Computed values

Crystal & Symmetry & System & Theory & Result & lab value \\
\hline
rhombohedral GaBP$_2$ & R3m & -1% biaxial strain in the (0001) plane & PBE & unit cell dimension a 3.510 Å; lattice constant c 17.79 Å; crystallographic density D$_x$ 3.739 g/cm3; nearest-neighbor distance averaged over all atoms 2.076 Å; shortest Ga–neighbor distance in the first coordination shell 2.258 Å; distance from Ga to its farthest first-shell neighbor 2.358 Å & - \\
monoclinic Ga$_6$AlP$_2$As$_5$ & Cm & -0.5% uniaxial strain along [100] & PBE & unit cell dimension a 17.39 Å; cell length b 4.023 Å; lattice constant c 9.824 Å; crystallographic density D$_x$ 4.588 g/cm3; nearest-neighbor distance averaged over all atoms 2.434 Å; shortest Al–neighbor distance in the first coordination shell 2.392 Å & - \\
kochkarite (PbBi$_4$Te$_7$) & - & +1.5% biaxial strain in the (0001) plane & PBE+D3(BJ) & unit cell dimension a 4.475 Å; lattice constant c 23.43 Å; crystallographic density D$_x$ 7.913 g/cm3; nearest-neighbor distance averaged over all atoms 3.130 Å; shortest Bi–neighbor distance in the first coordination shell 3.079 Å; distance from Bi to its farthest first-shell neighbor 3.257 Å & unstrained PbBi4Te7 (kochkarite, P-3m1): density = 7.89 g/cm³ (calculated from X-ray cell); unstrained PbBi4Te7 (P-3m1): a = 4.42 Å (powder X-ray diffraction) \\
triclinic Al$_5$InWO$_{12}$ (aluminum indium tungsten oxide) & P1 & -0.5% biaxial strain in the (001) plane & PBE & unit cell dimension a 5.629 Å; cell length b 5.764 Å; lattice constant c 6.088 Å; crystallographic density D$_x$ 5.510 g/cm3; nearest-neighbor distance averaged over all atoms 1.892 Å; shortest Al–neighbor distance in the first coordination shell 1.820 Å & - \\
orthorhombic WNb$_2$VO$_8$ (tungsten niobium vanadium oxide) & Pmmm & - & PBE & unit cell dimension a 2.905 Å; cell length b 6.862 Å; lattice constant c 6.912 Å; crystallographic density D$_x$ 6.611 g/cm3; nearest-neighbor distance averaged over all atoms 2.001 Å & - \\
ZrSi4GeN8 & I-4 & -1.6% biaxial strain in the (001) plane & r2SCAN & unit cell dimension a 6.644 Å; lattice constant c 6.772 Å; crystallographic density D$_x$ 4.314 g/cm3; nearest-neighbor distance averaged over all atoms 1.760 Å; shortest Ge–neighbor distance in the first coordination shell 1.892 Å; distance from Ge to its farthest first-shell neighbor 1.892 Å & - \\
orthorhombic LaTaO$_4$ & - & -1.2% biaxial strain in the (001) plane & PBE & unit cell dimension a 3.924 Å; cell length b 14.81 Å; lattice constant c 5.731 Å; crystallographic density D$_x$ 7.653 g/cm3; nearest-neighbor distance averaged over all atoms 2.032 Å; shortest Ta–neighbor distance in the first coordination shell 1.913 Å & LaTaO4 (Cmc21): a = 3.935, b = 14.757, c = 5.633 Å (diffraction, on the paper's own axes) \\
tetragonal Al-In-Mn-Ni compound AlInMnNi & P4/mmm & +1% biaxial strain in the (001) plane & PBE & unit cell dimension a 2.955 Å; lattice constant c 13.49 Å; crystallographic density D$_x$ 7.204 g/cm3; nearest-neighbor distance averaged over all atoms 2.627 Å; shortest Mn–neighbor distance in the first coordination shell 2.633 Å; distance from Mn to its farthest first-shell neighbor 3.024 Å & - \\